With HSE06, we obtain for GdPaSn₂V₈O₂₈ [P1̄, no. 2] a calculated band-gap energy of 4.20 eV.
With G0W0 with spin-orbit coupling, we obtain for Si₁₅As₁₆P₂S₁₅ [P1, no. 1] a calculated band-gap energy of 0.92 eV.
With r²SCAN, we obtain for BiSc3S6 [P21/m] a calculated band-gap energy of 1.85 eV.
Calculations on Bi₂Hf₂₄Zr₁₁Ge₁₁O₉₆ [C2, no. 5] with HSE06 yield a calculated band-gap energy of 2.13 eV.
With HSE06, we obtain for W3N4 [I-43d] a calculated band-gap energy of 0.00 eV.
With HSE06, we obtain for Ca₃CdO₄ [Cmmm, no. 65] a calculated band-gap energy of 4.19 eV.
Calculations on WO3 [R3c] with HSE06 yield a calculated band-gap energy of 3.54 eV. Experimentally, WO3 (monoclinic, P21/c) has a band gap of 2.8 eV.
With HSE06, we obtain for PbMnF₈ [C2/m, no. 12] a calculated band-gap energy of 4.12 eV.
Calculations on rock-salt SnTe [Fm-3m] (start: HSE06) with GW (G₀W₀@HSE06) yield a calculated band-gap energy of 0.22 eV. As measured, it has a band gap of 0.2 eV.
Calculations on Pb₂ZnSi₂O₇ [P4̄2₁m, no. 113] with DD-r²SCANH with spin-orbit coupling yield a calculated band-gap energy of 5.04 eV.
Calculations on Nd(HF)(BF₄)₂F [P2₁/m, no. 11] with HSE06 (remark: 4f levels left out) yield a calculated band-gap energy of 10.08 eV.
With r²SCAN, we obtain for dicalcium ferrite [Ima2, no. 46] a calculated band-gap energy of 1.23 eV.
With HSE06, we obtain for Os2HfSn [Fm-3m] a calculated band-gap energy of 1.05 eV.
With r²SCAN, we obtain for cubic YHO [F-43m] a calculated band-gap energy of 4.16 eV. Experiment gives YHO (fcc) an optical gap of 3.6 eV (film, direct allowed transitions, approximate value).
With r²SCAN+rVV10, we obtain for HfIBr₂ [Pmmn, no. 59] a calculated band-gap energy of 0.14 eV.
Calculations on silver metagermanate [I4/m, no. 87] with HSE06 yield a calculated band-gap energy of 1.71 eV. As measured, Ag2GeO3 (phase not stated) has a band gap of 1.8 eV.
With r²SCAN, we obtain for Au₂Al₃Pb [P3̄m1, no. 164] a calculated band-gap energy of 0.00 eV.
With G0W0 with spin-orbit coupling, we obtain for K7LiPb8O12 [R3] a calculated band-gap energy of 2.80 eV.
Calculations on RhTaO₄ [P2/c, no. 13] with HSEsol yield a calculated band-gap energy of 2.68 eV.
With r²SCAN+U+rVV10, we obtain for CuPd(NO₃)₄ [P2₁, no. 4] a calculated band-gap energy of 0.95 eV.
With r²SCAN, we obtain for SnGeO₃ [R3̄, no. 148] a calculated band-gap energy of 3.17 eV.
With r²SCANh, we obtain for B-vanadia a calculated band-gap energy of 2.47 eV. In experiments on V2O5 (orthorhombic layered (Pmmn)), the optical gap is 2.3 eV (single crystal, 300 K, transmission EELS).
Calculations on Li₂Ca₂MgSn₂Te₆ [R3̄m, no. 166] with r²SCAN yield a calculated band-gap energy of 1.13 eV.
With HSE06, we obtain for MnGaO₃ [P1̄, no. 2] a calculated band-gap energy of 3.49 eV.